DFT results

Task: estimate the PBEsol result for Mg2Cd3Se2Te3 (space group Cm).
Answer: bulk modulus B 42 GPa

Q: What does PET-MAD-S 1.6 (machine-learned potential) give for BeCdGe2As4 (space group I-4)?
A: The bulk modulus B is 65 GPa.

Task: estimate the MACE-MPA-0 (machine-learned potential) result for In2Al2PSbAs2 (space group Cmm2).
Answer: bulk modulus B 61 GPa

Q: What does PET-OMat-S (machine-learned potential) give for CrIr5 (space group P4/mmm)?
A: The bulk modulus B is 313 GPa.

Task: estimate the rigid-ion Morse (force field) result for ZrO2 (space group Pbcn).
Answer: bulk modulus B 247 GPa
As measured, ZrO2 (P21/c) has a bulk modulus of 187 GPa (single crystal, average of single-crystal elastic constants from Brillouin scattering).

Task: estimate the GAM result for chalcopyrite silver aluminum selenide (space group I-42d).
Answer: bulk modulus B 43 GPa

Q: What does MACE-MPA-0 (machine-learned potential) give for Cu8GaSi2 (space group Immm)?
A: The bulk modulus B is 124 GPa.

Q: What does PBEsol give for YPt2GaSi (space group P4/nmm)?
A: The bulk modulus B is 155 GPa.

Task: estimate the rVV10 result for ZrSn3Se8 (space group P2/m) (remark: doubtful: it relaxed to a cell whose proportions differ from the given one's by over 8%).
Answer: bulk modulus B 34 GPa

Task: estimate the PBEsol result for SrSiS3 (space group Pm-3m).
Answer: bulk modulus B 77 GPa

Q: What does EAM (force field) give for L10 FeNi (space group P4/mmm)?
A: The bulk modulus B is 345 GPa.

Task: estimate the r²SCAN result for BeCd4Se2S3 (space group C2).
Answer: bulk modulus B 62 GPa